DFT results

orthorhombic Cr2BiTlO6 in Pmm2, #25 | HSE06 | magnetization M: 0.40 Bohr magnetons per atom
monoclinic CSi3O8 in C2/m, #12 | revTPSS | average electron effective mass: 0.64 m_e
BaLaGaO4 in I4mm, +3% uniaxial strain along [001] | HSE06@PBE | calculated E_g: 4.38 eV
CaMn2PAs in I4mm | LDA | magnetization M: 0.57 Bohr magnetons per atom
hexagonal InAg2 in P6_3/mmc, #194 | PBEsol | V/N: 18.4 Å3/atom
trigonal SnCa3Cl8 in P3m1, #156 | rev-vdW-DF2 | V/N: 28.0 Å3/atom
wurtzite SiGe in P6_3mc, #186 | r2SCAN (remark: without LO-TO splitting) | ω_max(Γ): 415 cm⁻¹ [observed: Si0.5Ge0.5 (diamond-type random alloy, Fd-3m): highest zone-centre phonon 490 cm⁻¹ (film, 300 K, Raman scattering)]
cubic ZnReTaHf in F-43m, #216 | r2SCAN | calculated E_g: 0.00 eV